LiMnO2 (Pmmn): theory against experiment

Highest zone-center phonon (calculated without LO-TO splitting): experiment: 657 cm⁻¹ (powder, Raman) | calculated: r2SCAN+U 658 cm⁻¹
Density: experiment: 4.2 g/cm³ (orthorhombic) | calculated: r2SCANh 4.29 g/cm³; r2SCAN+U+rVV10 4.28 g/cm³; r2SCAN+U 4.23 g/cm³; hybrid DFT (HSE06) 4.25 g/cm³; DFT (r2SCAN) 4.27 g/cm³; PBE0 4.25 g/cm³; DFT (PBE) 4.14 g/cm³; r2SCAN+rVV10 4.33 g/cm³